Computed values

A two-dimensional crystal of LiGaSSe (on the lattice of InGaSSe) was studied in GGA-PBE, where its calculated smallest direct gap equals 0.197 eV.
Within HSE06@PBE, rhombohedral AlInGa2S6 (R3, No. 146) (+1.8% shear strain between [0001] and [1-100]) is found to have a calculated smallest direct gap of 2.066 eV.
Ga3AlAs4 (Cm) (+0.5% biaxial strain in the (001) plane) was studied in GLLB-SC, where its calculated smallest direct gap equals 1.298 eV. When Ga0.75Al0.25As (alloy, F-43m) is measured, the band gap is 1.81 eV (film, 300 K, direct, reflectivity).
Within vdW-DF-cx, Mo2SSe3 (P3m1) is found to have a calculated smallest direct gap of 1.255 eV.
A two-dimensional crystal of Pd2TeSeS2 (+2% biaxial strain in its plane) was studied in PBE0@PBE, where its calculated smallest direct gap equals 2.872 eV.
Within GW (G0W0@PBE), RbH (Fm-3m) (on the lattice of KH) is found to have a calculated smallest direct gap of 5.017 eV.
Ti3GeO8 (P3m1) (+2% biaxial strain in the (11-20) plane) was studied in PBE+U, where its calculated smallest direct gap equals 3.900 eV.
monoclinic SnSi3O8 (C2/m, No. 12) (-1% uniaxial strain along [010]) was studied in HSE06@PBE, where its calculated smallest direct gap equals 5.480 eV.
Within PBE0, tetragonal CdAs2 (cadmium diarsenide) (I4122, No. 98) (+3% biaxial strain in the (001) plane) is found to have a calculated smallest direct gap of 2.151 eV.
Within PBE0, monoclinic InBAl2P4 (Pm, No. 6) is found to have a calculated smallest direct gap of 2.131 eV.
tetragonal SnGeC14 (P-42m, No. 111) was studied in HSE06@PBE, where its calculated smallest direct gap equals 2.858 eV.
LiBaGaF6 (P-31c) (+1% uniaxial strain along [0001]) was studied in GGA-PBE, where its calculated smallest direct gap equals 6.186 eV.
A two-dimensional crystal of ZnCl2 (zinc chloride) was studied in HSE, where its calculated smallest direct gap equals 6.303 eV.
Within HSE, rhombohedral NaBiO3 (sodium bismuthate) (R3c, No. 161) (on the lattice of NaNbO3) is found to have a calculated smallest direct gap of 2.051 eV.
monoclinic BaPbHf2O6 (Cm, No. 8) was studied in GW (G0W0@PBE), where its calculated smallest direct gap equals 4.846 eV.
Na2CO3 (C2/m) was studied in revPBE+D3, where its calculated smallest direct gap equals 4.201 eV.
Within GW (G0W0@PBEsol), hexagonal Ge2Bi2Te5 (P-3m1) is found to have a calculated smallest direct gap of 0.881 eV.
Within AM05, tetragonal K2NaBiF6 (P4/mmm, No. 123) (at 6 GPa) is found to have a calculated smallest direct gap of 3.202 eV.
Within PBE0@PBE, monoclinic LaBrCl2 (Pm, No. 6) (+1.5% uniaxial strain along [100]) is found to have a calculated smallest direct gap of 6.856 eV.
monoclinic HfZrO4 (HZO) (P21/m, No. 11) was studied in r²SCAN, where its calculated smallest direct gap equals 4.904 eV.
hexagonal HCdOCl (P63mc, No. 186) (+1.2% uniaxial strain along [11-20]) was studied in PBE0@PBE, where its calculated smallest direct gap equals 4.585 eV.
cubic CaTiO3 (calcium titanate) (Pm-3m, No. 221) (on the lattice of CaZrO3) was studied in HSE, where its calculated smallest direct gap equals 3.393 eV. In experiments on unstrained CaTiO3 (orthorhombic perovskite, Pnma), the smallest direct gap is 3.5 eV (Gamma-Gamma, approximate).
monoclinic CdZn3S4 (Pm, No. 6) (-2.4% biaxial strain in the (100) plane, other dimensions held) was studied in PBE0, where its calculated smallest direct gap equals 3.557 eV. As measured, Cd0.25Zn0.75S (alloy, P63mc) has a band gap of 3.2 eV (film, optical absorption).
tetragonal InGaP2 (P-4m2, No. 115) (on the lattice of InGaAs2) was studied in HSE, where its calculated smallest direct gap equals 0.924 eV. When unstrained Ga0.5In0.5P (alloy, F-43m) is measured, the band gap is 1.9 eV (298 K, direct, random alloy (disordered Ga/In)).